Relaxed structures from a DFT study of GaAs (F-43m) with Ca on 1.56% of the Ga sites (3.4×10²⁰ cm⁻³); periodic array of neutral dopants, at the undoped r2SCAN lattice

They can include metastable forms, forms that only their symmetry keeps from distorting, and reference structures, such as a clean host or a free molecule. Many lattices were held, and may come from another functional.

A doped cell (64 As, 1 Ca and 63 Ga atoms), relaxed in r2SCAN on the undoped crystal's lattice:
128
Lattice="0 11.336 11.336 11.336 0 11.336 11.336 11.336 0" pbc="T T T"
Ca 0 0 0
Ga 2.868 2.868 0.02
Ga 5.668 5.668 -0.002
Ga 8.468 8.468 0.02
As 4.277 4.277 1.42
As 7.059 7.059 1.42
As 1.573 1.573 1.573
As 9.763 9.763 1.573
Ga 5.67 2.834 2.834
Ga 2.834 5.67 2.834
Ga 8.502 5.666 2.834
Ga 5.666 8.502 2.834
Ga 2.868 0.02 2.868
Ga 0.02 2.868 2.868
Ga 11.316 8.468 2.868
Ga 8.468 11.316 2.868
As 12.753 9.919 4.246
As 9.919 12.753 4.246
As 4.277 1.42 4.277
As 1.42 4.277 4.277
As 7.085 4.251 4.251
As 4.251 7.085 4.251
As 9.916 7.059 4.277
As 7.059 9.916 4.277
Ga 5.668 -0.002 5.668
Ga 2.834 2.834 5.67
Ga 8.502 2.834 5.666
Ga -0.002 5.668 5.668
Ga 5.668 5.668 5.668
Ga 11.338 5.668 5.668
Ga 2.834 8.502 5.666
Ga 8.502 8.502 5.67
Ga 14.167 8.505 5.665
Ga 5.668 11.338 5.668
Ga 11.336 11.336 5.661
Ga 8.505 14.167 5.665
As 7.059 1.42 7.059
As 4.251 4.251 7.085
As 9.916 4.277 7.059
As 1.42 7.059 7.059
As 7.085 7.085 7.085
As 12.755 7.084 7.084
As 4.277 9.916 7.059
As 9.92 9.92 7.085
As 15.588 9.917 7.084
As 7.084 12.755 7.084
As 12.752 12.752 7.085
As 9.917 15.588 7.084
Ga 8.468 0.02 8.468
Ga 5.666 2.834 8.502
Ga 11.316 2.868 8.468
Ga 2.834 5.666 8.502
Ga 8.502 5.67 8.502
Ga 14.167 5.665 8.505
Ga 0.02 8.468 8.468
Ga 5.67 8.502 8.502
Ga 11.336 8.5 8.5
Ga 17.006 8.505 8.505
Ga 2.868 11.316 8.468
Ga 8.5 11.336 8.5
Ga 14.172 11.336 8.5
Ga 5.665 14.167 8.505
Ga 11.336 14.172 8.5
Ga 8.505 17.006 8.505
As 9.763 1.573 9.763
As 1.573 9.763 9.763
As 12.753 4.246 9.919
As 7.059 4.277 9.916
As 4.277 7.059 9.916
As 9.92 7.085 9.92
As 15.588 7.084 9.917
As 7.085 9.92 9.92
As 12.754 9.918 9.918
As 18.426 9.919 9.919
As 4.246 12.753 9.919
As 9.918 12.754 9.918
As 15.587 12.752 9.92
As 7.084 15.588 9.917
As 12.752 15.587 9.92
As 9.919 18.426 9.919
Ga 8.468 2.868 11.316
Ga 5.668 5.668 11.338
Ga 11.336 5.661 11.336
Ga 2.868 8.468 11.316
Ga 8.5 8.5 11.336
Ga 14.172 8.5 11.336
Ga 5.661 11.336 11.336
Ga 11.336 11.336 11.336
Ga 17.011 11.336 11.336
Ga 8.5 14.172 11.336
Ga 14.172 14.172 11.336
Ga 11.336 17.011 11.336
As 9.919 4.246 12.753
As 7.084 7.084 12.755
As 12.752 7.085 12.752
As 4.246 9.919 12.753
As 9.918 9.918 12.754
As 15.587 9.92 12.752
As 7.085 12.752 12.752
As 12.754 12.754 12.754
As 18.426 12.753 12.753
As 9.92 15.587 12.752
As 15.588 15.588 12.755
As 12.753 18.426 12.753
Ga 8.505 5.665 14.167
Ga 5.665 8.505 14.167
Ga 11.336 8.5 14.172
Ga 8.5 11.336 14.172
Ga 14.172 11.336 14.172
Ga 11.336 14.172 14.172
Ga 17.006 14.167 14.167
Ga 14.167 17.006 14.167
As 9.917 7.084 15.588
As 7.084 9.917 15.588
As 12.752 9.92 15.587
As 9.92 12.752 15.587
As 15.588 12.755 15.588
As 12.755 15.588 15.588
As 18.422 15.586 15.586
As 15.586 18.422 15.586
Ga 8.505 8.505 17.006
Ga 11.336 11.336 17.011
Ga 14.167 14.167 17.006
Ga 17.004 17.004 17.004
As 9.919 9.919 18.426
As 12.753 12.753 18.426
As 15.586 15.586 18.422
As 18.422 18.422 18.422
